## WCrP2 (space group P-6m2)
DFT-r2SCAN results
highest zone-centre vibrational wavenumber excluding the longitudinal-optical (LO) shift: 372 cm-1
lowest optic-mode frequency ω_opt,min: 187 cm-1
root-mean-square vibrational frequency: 267 cm-1

## LaSbF6 (space group Amm2)
r2SCAN+rVV10 results
highest zone-centre vibrational wavenumber excluding the longitudinal-optical (LO) shift: 502 cm-1

## YRh3B2 (space group P6/mmm)
DFT-r2SCAN results
highest zone-centre vibrational wavenumber excluding the longitudinal-optical (LO) shift: 588 cm-1
lowest optic-mode frequency ω_opt,min: 97 cm-1
frequency of Y vibrating in phase with its periodic images: 116 cm-1

## Cs2PdH4 (space group I4/mmm)
DFT-r2SCAN results
highest zone-centre vibrational wavenumber excluding the longitudinal-optical (LO) shift: 1862 cm-1
position of the strongest IR band: 1493 cm-1
strongest IR peak intensity normalized to the sum of all IR intensities: 87 %
IIR of the most intense line: 3510 km/mol per formula unit
volume-normalized sum of all IR mode intensities: 23.22 km/mol per Å³

## Li3IrAl2 (space group P-3m1)
DFT-r2SCAN results
highest zone-centre vibrational wavenumber excluding the longitudinal-optical (LO) shift: 494 cm-1
lowest optic-mode frequency ω_opt,min: 68 cm-1
root-mean-square vibrational frequency: 296 cm-1

## Rb3Ta3O6(BO3)2 (space group P-62m)
DFT-r2SCAN results
highest zone-centre vibrational wavenumber excluding the longitudinal-optical (LO) shift: 1298 cm-1
Raman efficiency of the most intense line between 120 and 400 cm⁻¹: 50.7 10⁻⁹ per cm and steradian
differential Raman cross-section per unit volume summed over all non-LO lines between 120 and 400 cm⁻¹: 151.8 10⁻⁹ per cm and steradian
integrated intensity of the strongest Raman peak between 120 and 400 cm⁻¹ relative to the whole spectrum: 17 %

## cadmium thiogallate (CdGa2S4)
DFT-r2SCAN results
highest zone-centre vibrational wavenumber excluding the longitudinal-optical (LO) shift: 363 cm-1
phonon frequency ω of the strongest Raman-active mode with 120 < ω < 400 cm⁻¹: 215 cm-1
Raman efficiency of the most intense line between 120 and 400 cm⁻¹: 1053.9 10⁻⁹ per cm and steradian
differential Raman cross-section per unit volume summed over all non-LO lines between 120 and 400 cm⁻¹: 1410.2 10⁻⁹ per cm and steradian
integrated intensity of the strongest Raman peak between 120 and 400 cm⁻¹ relative to the whole spectrum: 65 %
observed: highest zone-centre phonon = 367 cm⁻¹ (infrared reflectivity)

## LiLa2O2(PO4) (space group C2)
r2SCAN+rVV10 results
highest zone-centre vibrational wavenumber excluding the longitudinal-optical (LO) shift: 1066 cm-1
phonon frequency ω of the strongest Raman-active mode with 120 < ω < 400 cm⁻¹: 313 cm-1
Raman efficiency of the most intense line between 120 and 400 cm⁻¹: 68.4 10⁻⁹ per cm and steradian
differential Raman cross-section per unit volume summed over all non-LO lines between 120 and 400 cm⁻¹: 138.2 10⁻⁹ per cm and steradian
integrated intensity of the strongest Raman peak between 120 and 400 cm⁻¹ relative to the whole spectrum: 21 %

## elpasolite Cs2KScCl6
r2SCAN+rVV10 results
highest zone-centre vibrational wavenumber excluding the longitudinal-optical (LO) shift: 312 cm-1

## O3-NaRhO2 (space group R-3m)
DFT-r2SCAN results
highest zone-centre vibrational wavenumber excluding the longitudinal-optical (LO) shift: 513 cm-1
position of the strongest IR band: 510 cm-1
strongest IR peak intensity normalized to the sum of all IR intensities: 83 %
IIR of the most intense line: 1491 km/mol per formula unit
volume-normalized sum of all IR mode intensities: 42.07 km/mol per Å³

## RbOCN (rubidium cyanate) (space group P4/mmm)
DFT-r2SCAN results
highest zone-centre vibrational wavenumber excluding the longitudinal-optical (LO) shift: 2301 cm-1
phonon frequency ω of the strongest Raman-active mode with 120 < ω < 400 cm⁻¹: 175 cm-1
Raman efficiency of the most intense line between 120 and 400 cm⁻¹: 0.3 10⁻⁹ per cm and steradian
differential Raman cross-section per unit volume summed over all non-LO lines between 120 and 400 cm⁻¹: 0.3 10⁻⁹ per cm and steradian
integrated intensity of the strongest Raman peak between 120 and 400 cm⁻¹ relative to the whole spectrum: 0.0 %

## Li6MgCl8 Suzuki phase
DFT-r2SCAN results
highest zone-centre vibrational wavenumber excluding the longitudinal-optical (LO) shift: 399 cm-1
position of the strongest IR band: 186 cm-1
strongest IR peak intensity normalized to the sum of all IR intensities: 59 %
IIR of the most intense line: 2867 km/mol per formula unit
volume-normalized sum of all IR mode intensities: 17.85 km/mol per Å³

## CaCu5-type YCu5 (space group P6/mmm)
DFT-r2SCAN results
highest zone-centre vibrational wavenumber excluding the longitudinal-optical (LO) shift: 265 cm-1
lowest optic-mode frequency ω_opt,min: 51 cm-1
frequency of Y vibrating in phase with its periodic images: 115 cm-1

## LiAg2AlF6 (space group Fm-3m)
DFT-r2SCAN results
highest zone-centre vibrational wavenumber excluding the longitudinal-optical (LO) shift: 588 cm-1

## LaZn5 (space group P6/mmm)
DFT-r2SCAN results
highest zone-centre vibrational wavenumber excluding the longitudinal-optical (LO) shift: 218 cm-1
lowest optic-mode frequency ω_opt,min: 91 cm-1
frequency of La vibrating in phase with its periodic images: 112 cm-1

## Cs2AgGaF6 (space group Fm-3m)
r2SCAN+rVV10 results
highest zone-centre vibrational wavenumber excluding the longitudinal-optical (LO) shift: 523 cm-1
Raman shift of the most intense peak: 523 cm-1
absolute Raman efficiency of the dominant line at wavenumbers greater than 50 cm⁻¹: 38.4 10⁻⁹ per cm and steradian
combined scattering efficiency of all Raman peaks above 50 cm⁻¹ (longitudinal optical phonons omitted): 45.6 10⁻⁹ per cm and steradian
strongest-peak-to-total Raman area ratio A_peak/A_total: 84 %

## TlAg2Te2 (space group I4/mmm)
DFT-r2SCAN results
highest zone-centre vibrational wavenumber excluding the longitudinal-optical (LO) shift: 130 cm-1
lowest optic-mode frequency ω_opt,min: 28 cm-1
frequency of Tl vibrating in phase with its periodic images: 25 cm-1

## KICl2 (potassium iododichloride) (space group Pnma)
r2SCAN+rVV10 results
highest zone-centre vibrational wavenumber excluding the longitudinal-optical (LO) shift: 274 cm-1
phonon frequency ω of the strongest Raman-active mode with 120 < ω < 400 cm⁻¹: 268 cm-1
Raman efficiency of the most intense line between 120 and 400 cm⁻¹: 3300.4 10⁻⁹ per cm and steradian
differential Raman cross-section per unit volume summed over all non-LO lines between 120 and 400 cm⁻¹: 6389.5 10⁻⁹ per cm and steradian
integrated intensity of the strongest Raman peak between 120 and 400 cm⁻¹ relative to the whole spectrum: 40 %

## Rb3AgPdO4 (space group Cmcm)
DFT-r2SCAN results
highest zone-centre vibrational wavenumber excluding the longitudinal-optical (LO) shift: 576 cm-1
position of the strongest IR band: 480 cm-1
strongest IR peak intensity normalized to the sum of all IR intensities: 46 %
volume-normalized sum of all IR mode intensities: 16.97 km/mol per Å³

## Li2OsSi (space group R-3m)
DFT-r2SCAN results
highest zone-centre vibrational wavenumber excluding the longitudinal-optical (LO) shift: 518 cm-1
lowest optic-mode frequency ω_opt,min: 112 cm-1
root-mean-square vibrational frequency: 345 cm-1

## fergusonite lanthanum orthoniobate (space group C2/c)
DFT-r2SCAN results
highest zone-centre vibrational wavenumber excluding the longitudinal-optical (LO) shift: 803 cm-1
phonon frequency ω of the strongest Raman-active mode with 120 < ω < 400 cm⁻¹: 321 cm-1
Raman efficiency of the most intense line between 120 and 400 cm⁻¹: 260.0 10⁻⁹ per cm and steradian
differential Raman cross-section per unit volume summed over all non-LO lines between 120 and 400 cm⁻¹: 705.2 10⁻⁹ per cm and steradian
integrated intensity of the strongest Raman peak between 120 and 400 cm⁻¹ relative to the whole spectrum: 19 %
observed: highest zone-centre phonon = 803.4 cm⁻¹ (monoclinic fergusonite, powder, 300 K, Raman spectroscopy)

## BaPdSn3 (space group I4mm)
DFT-r2SCAN results
highest zone-centre vibrational wavenumber excluding the longitudinal-optical (LO) shift: 165 cm-1
lowest optic-mode frequency ω_opt,min: 67 cm-1
frequency of Ba vibrating in phase with its periodic images: 80 cm-1

## HgBr2 (mercury dibromide) (space group R-3m)
r2SCAN+D4 results
highest zone-centre vibrational wavenumber excluding the longitudinal-optical (LO) shift: 257 cm-1
Raman shift of the most intense peak: 195 cm-1
absolute Raman efficiency of the dominant line at wavenumbers greater than 50 cm⁻¹: 1968.6 10⁻⁹ per cm and steradian
combined scattering efficiency of all Raman peaks above 50 cm⁻¹ (longitudinal optical phonons omitted): 2796.9 10⁻⁹ per cm and steradian
Raman peak area ratio A_strongest/A_total for non-LO modes above 50 cm⁻¹: 70 %

## rhombohedral lithium metaniobate (space group R3c)
r2SCAN+rVV10 results
highest zone-centre vibrational wavenumber excluding the longitudinal-optical (LO) shift: 891 cm-1
phonon frequency ω of the strongest Raman-active mode with 120 < ω < 400 cm⁻¹: 252 cm-1
Raman efficiency of the most intense line between 120 and 400 cm⁻¹: 964.3 10⁻⁹ per cm and steradian
differential Raman cross-section per unit volume summed over all non-LO lines between 120 and 400 cm⁻¹: 3303.9 10⁻⁹ per cm and steradian
integrated intensity of the strongest Raman peak between 120 and 400 cm⁻¹ relative to the whole spectrum: 18 %
observed: LiNbO3 (R-3): highest zone-centre phonon = 738 cm⁻¹ (powder, Raman scattering)